Computed values

When orthorhombic CrAu5 (space group Cmmm) (-0.75% biaxial strain in the (001) plane) is calculated with MACE-MPA-0 (machine-learned potential), the ω_max(Γ) of the simulation cell is 172.5 cm-1, the total energy per atom referenced to zero strain is 0.626 meV/atom and the average in-plane normal stress (+ tensile, − compressive) is -0.770 GPa.
When tetragonal NiAu2 (space group I4/mmm) is calculated with EAM (force field), the volume is 15.1 Å³/atom.
We ran PET-OMAD-S (machine-learned potential) on Ta3MoSiP3 (space group Amm2) and found that its bulk modulus B is 197 GPa.
We ran PBEsol on ferroelectric orthorhombic HfO2 (remark: without LO-TO splitting) and found that its top zone-centre optical mode is 736 cm-1. Experimentally, HfO2 (P21/c) has a highest zone-centre phonon of 773 cm⁻¹ (Raman scattering).
We ran PBEsol on tetragonal FeCu2Ga4 (space group I4/mmm) (on the lattice of FeCu2Al4) and found that its calculated bandgap is 0.00 eV.
When TaWMoRh (space group P4mm) is calculated with vdW-DF3-opt2, the E_form is -0.10 eV/atom.
We ran r2SCAN+D3(BJ) on monoclinic HfTe2S (space group P21/m) and found that its crystallographic density Dx is 7.630 g/cc, its average nearest-neighbor distance is 2.701 Å, its lattice constant a is 5.458 Å, its b lattice parameter is 3.781 Å, its cell parameter along the c axis is 10.03 Å and its β (conventional cell) is 101.6 °.
We ran HSE06 on cubic Ta (space group Im-3m) (-1.2% uniaxial strain along [111]) and found that its volume is 18.1 Å³/atom. Measurements on unstrained Ta (Im-3m) find a volume of 18.01 Å³/atom (diffraction).
We ran r2SCAN+D3(BJ)-ATM on YGa2Ge2 (space group I4/mmm) and found that its mean density of states in a window of roughly ±0.2 eV centred on EF is 0.322 states/eV per atom.
We ran PBEsol on monoclinic Cs5H3F2 (space group C2/m) (+1.2% biaxial strain in the (001) plane) and found that its total (electronic + ionic) dielectric constant is 10.6.
We ran BLYP on tetragonal BaCa2La (space group P4/mmm) (remark: doubtful: it relaxed to a cell whose proportions differ from the given one's by over 8%) and found that its calculated bandgap is 0.00 eV.
We ran PBEsol on rhombohedral HfW2N3 (space group R32) and found that its mean density of states in a window of roughly ±0.4 eV centred on EF is 0.347 states/eV per atom, its Voigt–Reuss–Hill shear modulus is 205.5 GPa, its VRH Young's modulus is 517.9 GPa, its stiffness matrix element C11 is 635.8 GPa, its stiffness matrix element C12 is 194.6 GPa and its stiffness matrix element C13 is 203.9 GPa.
We ran PBEsol+D3(BJ) on tetragonal B2NP (space group P-4m2) and found that its CBM effective mass is 0.31 m0.
When NbOsAs (space group F-43m) is calculated with PBEsol on HSE06 bands with spin–orbit coupling, the spherically averaged electron mobility μn (300 K) is 505.1 cm² V⁻¹ s⁻¹ and the direction-averaged hole drift mobility at 300 K is 155.7 cm² V⁻¹ s⁻¹.
We ran PBEsol on Cs2TiBr5I (space group I4mm) (+0.5% biaxial strain in the (110) plane) (remark: doubtful) and found that its total (electronic + ionic) dielectric constant is 8.9.
When cubic ordered Ba0.5Sr0.5Al2 (space group F-43m) is calculated with MS-PBEl, the mean density of states in a window of roughly ±0.2 eV centred on EF is 0.524 states/eV per atom.
We ran TM on SrMg2P2 (space group I4/mmm) and found that its volume is 22.0 Å³/atom.
When Cd2InSbO6 (space group R3) is calculated with PBEsol, the volume is 12.5 Å³/atom.
We ran PBEsol on Lu4P3Sb (space group Cmmm) and found that its min. optical phonon freq. at Γ (imag. as negative) is 72.35 cm-1.
We ran HSE06+D3(BJ) on triclinic Sn4S6TeSe (space group P1) and found that its volume is 23.8 Å³/atom.
When cubic Pb2AlTaO6 (space group Fm-3m) is calculated with vdW-DF2, the E_form is -2.55 eV/atom.
We ran HSE06 on HfPdAgSn (space group F-43m) and found that its min. optical phonon freq. at Γ (imag. as negative) is 95.65 cm-1.
We ran vdW-DF2 on tetragonal AgAlO2 (space group I-42d) and found that its E_form is -2.30 eV/atom.
We ran r2SCAN+D3(BJ) on tetragonal ordered BeSe0.25S0.75 (space group I4mm) and found that its volume is 16.5 Å³/atom.